| Formula | Symmetry | Case | Method | Volume [A^3/atom] | experimental value |
|---|---|---|---|---|---|
| YGaF6 | Fm-3m | - | revTPSS | 16.9 | - |
| tetragonal CoTa2 | I4/mcm | biaxially strained by -3% in the (001) plane | EAM (force field) | 15.4 | unstrained CoTa2 (I4/mcm): volume 15.49 Å³/atom (diffraction) |
| monoclinic CoSi2Zr2 | C2/m | -3% strain applied along the [100] axis | r²SCAN | 15.7 | - |
| hexagonal Al2Cu4HfY | P-6m2 | - | PBEsol | 15.8 | - |
| cubic Cd2LaY | Fm-3m | - | r2SCAN+SOC | 28.4 | - |
| B1 OSr | - | - | r²SCAN | 17.2 | volume 17.19 Å³/atom (298 K, diffraction) |
| LaAuN | P4/nmm | - | r²SCAN | 18.4 | - |
| MgScCu4 | F-43m | -2% uniaxial strain along [111] | r²SCAN | 14.2 | - |
| rhombohedral N2Zr3 | R-3m | -1.2% strain applied along the [1-100] axis | PET-MAD-S 1.6 (machine-learned potential) | 14.9 | - |
| Al4P3Bi | R3m | - | GFN1-xTB (tight binding) | 24.7 | - |
| trigonal Pb2Se3Sn | P-3m1 | - | PET-OMAD-S (machine-learned potential) | 27.7 | - |
| orthorhombic Cd2O3Sr | Immm | - | SevenNet-0 (machine-learned potential) | 15.6 | - |
| trigonal Cd3HgSTe3 | P3m1 | - | HSE12 | 32.6 | - |
| orthorhombic CO4Si | C222_1 | - | TM | 9.8 | - |
| triclinic Ag2Br2HgI2 | P1 | biaxially strained by +0.75% in the (010) plane | PET-OMat-S (machine-learned potential) | 37.5 | - |
| tetragonal Nb4Ta3 | I4/mmm | biaxially strained by -1.5% in the (110) plane | HSEsol | 17.3 | - |